Computed values

Within r2SCAN, Cs3Y2Sb3 (space group Pmmn) is found to have a density of 4.34 g/cm³, an energy above competing phases of 118 meV/atom and a cohesive energy of 3.10 eV/atom. Within PBE, LaIrGe (space group P213) is found to have a net moment of 0.00 μB per atom. lithium barium phosphate (space group P63) was studied in HSE06, where its net moment equals 0.00 μB per atom. Li2OsIr3 (space group P63/mmc) was studied in r2SCAN, where its bulk modulus equals 181 GPa. Within HSEsol, MgInAlTe4 (space group I-4) is found to have a calculated least direct gap of 2.39 eV, a density of 4.80 g/cm³ and an energy above competing phases of 0 meV/atom. LiLuSi2N4 (space group I-4) was studied in HSE06, where its calculated least direct gap equals 5.72 eV. SrCdSiS4 (space group Ama2) was studied in r2SCAN+rVV10, where its net moment equals 0.00 μB per atom. Within HSEsol, Na2CuP (space group Cmcm) is found to have a volume of 19.2 Å³ per atom. In the lab, Na2CuP (Cmcm) shows a volume of 20.05 Å³/atom (diffraction). Ni3O4 (space group Fd-3m) was studied in r2SCAN+U, where its volume equals 9.8 Å³ per atom. Within r2SCAN+U+rVV10, Cs2KCrF6 (space group Fm-3m) is found to have a density of 4.41 g/cm³ and an energy above competing phases of -55 meV/atom. Mn2Cr5O12 (space group Cc) was studied in r2SCAN+U, where its net moment equals 1.05 μB per atom. Within r2SCAN, Cu2MgTiS4 (space group Pmn21) is found to have an energy of formation of -1.07 eV per atom.